First-principles data

Pb₂ScTaO₆ (space group #123); LDA; cell volume per atom: 13.0 Å³/atom
ordered W₀.₅Mo₀.₅S₁.₇₅Te₀.₂₅ (space group #156), biaxially strained by +2.25% in the (0001) plane, cell otherwise fixed; PET-OMAD-S+D3(BJ) (machine-learned potential); strain energy Es: 15.40 meV atom⁻¹; mean in-plane stress σ∥ (positive = tensile): 6.142 GPa
β-Si3N4 (space group P63/m), -0.8% biaxial strain in the (10-10) plane; MACE-MPA-0 (machine-learned potential); strain energy Es: 2.040 meV atom⁻¹; mean in-plane stress σ∥ (positive = tensile): -3.905 GPa
Al₂O₃ (space group #148), +2% strain along [0001], no Poisson relaxation; GW (G₀W₀@PBE); calculated Eg (direct): 8.421 eV; vs experiment: unstrained Al2O3 (R-3c): band gap 9.0 eV
SrAl₂NbO₆ (space group #123); PBE; ρ_calc: 5.414 g/cm^3; ⟨dNN⟩: 1.982 angstrom; a: 3.712 angstrom; length of lattice vector c: 7.355 angstrom; average of the 12 shortest interatomic distances from the Nb site: 2.502 angstrom
ZrAl (space group #123); r2SCAN; c13: 81.67 GPa; c33: 154.9 GPa; c44: 103.0 GPa; Poisson's ratio νH in the Hill approximation: 0.265; polycrystalline longitudinal sound velocity: 6.103 km/s; aggregate shear-wave velocity VS: 3.450 km/s
ordered Cd₀.₅Zn₀.₅ClBr (space group #8), +3% biaxial strain parallel to (100); r2SCAN+D3(BJ); harmonic average of the effective mass of holes over crystal directions: 1.486 m₀; strain energy Es: 10.36 meV atom⁻¹; mean in-plane stress σ∥ (positive = tensile): 2.288 GPa
Ge4TeS3Se4 (space group P3m1), on the lattice of Pt4TeS3Se4; PBEsol; ⟨dNN⟩: 2.548 angstrom; average of the 6 shortest interatomic distances from the Ge site: 2.588 angstrom
TaNb₂AsO₁₀ (space group #6); revTPSS; electron effective mass m*: 1.18 m₀
W3MoSe8 (space group Pmm2); GFN1-xTB (tight binding); cell volume per atom: 19.0 Å³/atom
Zr₂Mo₅CrN₈ (space group #10), at 3 GPa; r2SCAN; cell volume per atom: 10.2 Å³/atom
GaN, +4.5% biaxial strain parallel to (0001); PBE; out-of-plane strain normal to (0001): -1.924 %
L12 NbRu3 (space group Pm-3m), at 7.5 GPa; PBEsol; electronic DOS in a window of about ±0.2 eV centered on the Fermi energy: 1.050 states/eV per atom; avg. Fermi velocity vF: 5.139 10⁵ m/s
Cs2NaAlCl6 (space group Fm-3m); vdW-DF2; Hill-averaged shear modulus GH: 14.21 GPa; VRH Young's modulus: 36.02 GPa; c11: 43.92 GPa; c12: 16.75 GPa; c44: 14.65 GPa
ZrVSiGe (space group Pmm2); LDA; cell volume per atom: 15.6 Å³/atom
Y₃Sc₂Al₂N₇ (space group #160); LDA (remark: doubtful: it includes the strain energy of another functional's geometry); heat of formation: -1.86 eV per atom